We ran DFT-PBEsol on CoV₂Se₄ (C2/m) and found that its near-Fermi-level density of states (DOS, window half-width ≈ 0.2 eV) is 0.732 states/eV per atom. We ran DFT-PBE on Pt2GeSi (Pmma) and found that its a-axis lattice constant is 4.973 angstrom, its b lattice parameter is 4.978 angstrom, its c-axis lattice parameter is 5.051 angstrom, its theoretical density is 13.04 g cm⁻³ and its average nearest-neighbor distance is 2.501 angstrom. We ran DFT-PBEsol on rutile TiO2 (P42/mnm) (remark: without LO-TO splitting) and found that its top zone-centre optical mode is 794 cm-1. When TiO2 (P42/mnm) is measured, the highest zone-centre phonon is 826 cm⁻¹ (rutile, B2g, highest Raman-active mode). When γ-MgH2 (Pbcn) (+2% biaxial strain in the (001) plane) is calculated with SevenNet-l3i5 (machine-learned potential), the volume is 10 A^3/atom. When unstrained MgH2 (P42/mnm) is measured, the volume is 10.27 Å³/atom (diffraction). We ran DFT-PBE on Ga5P3As2 (R3m) (-1.2% biaxial strain in the (0001) plane) and found that its harmonic mean of the directional hole effective masses is 0.149 m_0, its total energy per atom referenced to zero strain is 3.371 meV atom⁻¹ and its half-trace of the in-plane stress tensor (compression negative) is -2.094 GPa. We ran DFT-PBE on Cs₂WBr₃I₃ (R3m) and found that its volume is 42 A^3/atom. When Mn₃Co₃Sn₂ (P4̄m2) is calculated with DFT-PBE (remark: doubtful: it includes the strain energy of another functional's geometry), the formation energy from the elements is 0.1 eV/atom. When Ho₉VRe₃Pb (P6₃/mmc) is calculated with DFT-PBE, the formation energy from the elements is 0.0 eV/atom. When Sr₂CuTlO₅ (P4/mmm) (on the lattice of Ba2CuTlO5) is calculated with AM05+U (remark: doubtful), the near-Fermi-level density of states (DOS, window half-width ≈ 0.2 eV) is 0.474 states/eV per atom. We ran DFT-PBE on C15 MgZn₂ (started as Fd-3m) and found that its formation energy from the elements is -0.1 eV/atom. When MgZn2 (ε) is measured, the formation enthalpy is -32.7 kJ/mol, or -0.113 eV/atom. We ran DFT-PBEsol on B₅AlN₆ (R3) and found that its electron band mass is 0.45 m_0. We ran r2SCAN+rVV10 on Li2ZrMoO4 (P-6m2) and found that its near-Fermi-level density of states (DOS, window half-width ≈ 0.2 eV) is 0.614 states/eV per atom.